First-principles data

Q: What does mBEEF give for Ta replacing W in WMoS₂Se₂ (space group Pmn2₁) (1 out of 4)?
A: The calculated maximum gap around the Fermi energy is 0.617 eV and the calculated electronic gap between occupied and empty levels is 0.000 eV.
As measured, WMoS2Se2 (alloy, P63/mmc) has an optical gap of 1.74 eV (nanostructure, UV-Vis absorbance).

Task: estimate the HSE12s result for LaRu2Ge2 (space group I4/mmm).
Answer: density of states within about 0.2 eV of the Fermi energy 0.340 states/eV per atom

Q: What does HSE06 give for SrZrPt₂ (110) (space group P4/mmm) (12.0-Å-thick slab)?
A: The density of states within about 0.2 eV of the Fermi energy is 0.508 states/eV per atom.

Q: What does LDA give for a neutral La vacancy in Mg₅LaAg₄ (space group P4/mmm) (40-atom simulation cell, with respect to the elemental phases) (remark: doubtful: it includes the strain energy of another functional's geometry)?
A: The energy of formation is 1.4 eV.